DFT results

We ran PBE+D3 on InGa3Se3S [P3m1] (at 2 GPa) and found that its computed smallest direct gap is 0.702 eV.
We ran optB86b-vdW on HfAl2BaO6 [I-42m, No. 121] and found that its computed smallest direct gap is 3.425 eV.
When ScOH [Fddd, No. 70] (on the lattice of InOH) is calculated with PBE, the computed smallest direct gap is 2.126 eV.
When Y3CF5 [P-62m, No. 189] is calculated with GW (G0W0 from PBE), the computed smallest direct gap is 2.373 eV.
When Na3SbS4 [I-43m] (+1% uniaxial strain along [111]) is calculated with GLLB-SC, the computed smallest direct gap is 3.532 eV.
When hydrophilite (CaCl2) is calculated with GW (G0W0 from PBE), the computed smallest direct gap is 8.572 eV. In experiments on it, the band gap is 10.5 eV (single crystal, XPS and quantum yield).
We ran GLLB-SC on HfAl2CaO6 [Imm2, No. 44] and found that its computed smallest direct gap is 7.113 eV.
When AlScB2N4 [Pm, No. 6] (-3% uniaxial strain along [001]) is calculated with r2SCAN0, the computed smallest direct gap is 4.550 eV.
When BaSnHf2O6 [Pmm2] (+0.8% biaxial strain in the (001) plane) is calculated with GLLB-SC, the computed smallest direct gap is 5.069 eV.
When In2B2N3P [Pmm2] (at 2 GPa) is calculated with GLLB-SC, the computed smallest direct gap is 0.899 eV.
When Mg2KRbF6 [P4/mmm, No. 123] is calculated with PBEsol, the computed smallest direct gap is 7.393 eV.
We ran LDA on SnSiO4 [Cmmm, No. 65] (+1% biaxial strain in the (010) plane) and found that its computed smallest direct gap is 1.376 eV.
We ran HSE06 on vacancy-ordered double perovskite Cs2TeCl6 (-1.6% uniaxial strain along [110]) and found that its computed smallest direct gap is 3.715 eV.
When wurtzite CdTe [P63mc] is calculated with HSE06@PBE, the computed smallest direct gap is 1.505 eV. As measured, CdTe (wurtzite, P63mc) has a band gap of 1.53 eV (nanostructure, micro-photoluminescence).
We ran GW (G0W0 from PBE) on HgClI [P-4m2, No. 115] and found that its computed smallest direct gap is 1.507 eV.
When Zn2MgS3 [P3m1, No. 156] is calculated with HSE06@PBE, the computed smallest direct gap is 3.347 eV.
We ran HSE06@PBE on GaBPSb [P3m1] (+1.6% biaxial strain in the (10-10) plane) and found that its computed smallest direct gap is 1.518 eV.
We ran r2SCAN+D4 on GaInBi2O6 [P-6m2, No. 187] and found that its computed smallest direct gap is 2.265 eV.
When GeBi4Te7 [P-3m1] (+1.5% biaxial strain in the (0001) plane) is calculated with HSE03 (remark: doubtful: the step to a band edge, which was taken from another method's bands, may not hold here), the computed smallest direct gap is 0.540 eV. When unstrained GeBi4Te7 (layered, alternating Bi2Te3 quintuple and GeBi2Te4 septuple layers, PbBi4Te7 type, P-3m1) is measured, the band gap is 0.17 eV (single crystal, 23 K, ARPES).
When Mg2Ca2Li2O5 [P-3m1, No. 164] is calculated with HSE06@PBE, the computed smallest direct gap is 6.048 eV.
When Sn2CdZn3O8 [Pm, No. 6] (-3.6% uniaxial strain along [001]) is calculated with PBEsol0, the computed smallest direct gap is 3.001 eV.
When ScMgKN2 [P-4m2, No. 115] (+2.4% uniaxial strain along [001]) is calculated with GW (G0W0 from PBE), the computed smallest direct gap is 3.321 eV.
When cubic BAs [F-43m] is calculated with GW (G0W0 from PBE), the computed smallest direct gap is 4.139 eV. Measurements on it find a smallest direct gap of 4.12 eV (298 K, ellipsometry).
We ran LDA on GaAlO3 [Pmn21] (+1% biaxial strain in the (001) plane, other dimensions held) and found that its computed smallest direct gap is 2.436 eV. Experimentally, GaAlO3 (alloy, R-3c) has a band gap of 6.45 eV (film, XPS energy-loss onset).
When Pt3CaO6 [Cmmm, No. 65] is calculated with LAK, the computed smallest direct gap is 0.347 eV.
We ran PBE on GaAgCs2Cl6 [Fm-3m, No. 225] and found that its computed smallest direct gap is 0.907 eV.
We ran HSE06 on AlN (-1.6% biaxial strain in the (10-10) plane) and found that its computed smallest direct gap is 5.675 eV. In experiments on unstrained AlN (wurtzite, P63mc), the band gap is 6.2 eV (300 K, direct).
We ran PBE on LiSbTi2S6 [R3] (+1.5% uniaxial strain along [0001]) and found that its computed smallest direct gap is 0.767 eV.
When AgCaAs [P6_3/mmc, No. 194] (+1% uniaxial strain along [11-20]) is calculated with mBJ, the computed smallest direct gap is 0.315 eV.
We ran PBEsol+D3 on Ge3SiO8 [C2/m, No. 12] (-1.6% uniaxial strain along [100]) and found that its computed smallest direct gap is 1.943 eV.
We ran mBJ on TaScY2O7 [Cmmm, No. 65] and found that its computed smallest direct gap is 4.153 eV.
We ran WC on GeSiO4 [Cmmm, No. 65] and found that its computed smallest direct gap is 3.001 eV.